Simulation summary

compound	symmetry	case	method	remark	result	measured
tetragonal hafnium oxide	I4_1/amd, No. 141	at the lattice parameters of TiO2	SevenNet-0 (machine-learned potential)	-	min. optical phonon freq. at Γ (imag. as negative) -119.8 cm⁻¹	-
hexagonal ordered In0.5Ga0.5Se	P6_3mc, No. 186	-	r2SCAN+rVV10	without LO-TO splitting	highest optical phonon frequency at Γ 270 cm⁻¹	-
HfSSe	-	sheet	DFT-PBEsol	-	E_vac − E_CBM 5.06 eV	-
rhombohedral SnSb2Te4	R-3m, No. 166	(0001) in-plane biaxial strain of -0.8%	rev-vdW-DF2	-	lattice parameter a 4.331 Å; lattice constant c 41.90 Å; theoretical density 6.387 g/cc; average nearest-neighbour interatomic distance 3.075 Å; d_min(Te–first shell) 3.021 Å; longest Te bond length in the first coordination shell 3.195 Å	unstrained SnSb2Te4 (R-3m): a = 4.298, c = 41.43 Å (powder, synchrotron X-ray diffraction); unstrained SnSb2Te4 (trigonal, R-3m): density 6.493 g/cm³ (calculated from lattice parameters)
aluminum antimonide	-	[111] axis strained by -3%, remaining dimensions unchanged	DFT-PBE	without LO-TO splitting	highest optical phonon frequency at Γ 319 cm⁻¹	unstrained AlSb (F-43m): highest zone-centre phonon 319 cm⁻¹ (infrared reststrahlen reflectivity)
SiO2	P6222	+0.8% biaxial strain in the (10-10) plane	HSE06@PBE	-	theoretical direct band gap 7.510 eV	unstrained SiO2 (P42/mnm): optical gap 8.75 eV (single crystal, 290 K, optical absorption threshold)
tetragonal Ba2ZrNbO6	P4/mmm, No. 123	-	DFT-PBE	-	density of electronic states g(E) within roughly 0.2 eV on either side of the Fermi level 0.214 states/eV per atom	-
cubic KSn2	Fd-3m, No. 227	-	SevenNet-0 (machine-learned potential)	-	ΔEf -0.22 eV atom⁻¹	-